First-principles data

GGA-PBE predicts that Ag5InSn2 [Pmm2] has a volume of 20.7 Å³/atom. GGA-PBE predicts that Ag2In [P63/mmc] (at 2.5 GPa) has a volume of 19.1 Å³/atom. PBEsol+D3(BJ) predicts that B32 LiAl has a volume of 15.1 Å³/atom. Experimentally, C2 Pt1 Rb2 (P-3m1) has a volume of 26.08 Å³/atom (diffraction). DFT-LDA predicts that C2 Pt1 Rb2 [P-3m1] has a volume of 24.7 Å³/atom. PET-OMat-S (machine-learned potential) gives Si11 Sn1 [P3m1] (under biaxial strain of -0.75% in the (0001) plane) a volume of 21.2 Å³/atom. MACE-MPA-0 (machine-learned potential) predicts that ordered In<sub>0.5</sub>Sc<sub>0.5</sub>N [P3m1] has a volume of 15.2 Å³/atom. MACE-MPA-0 (machine-learned potential) predicts that Ag1 Cu2 In1 [F-43m] has a volume of 16.0 Å³/atom. MACE-MPA-0 (machine-learned potential) gives FeCo2Ni4Cu [Pmm2] a volume of 11.2 Å³/atom.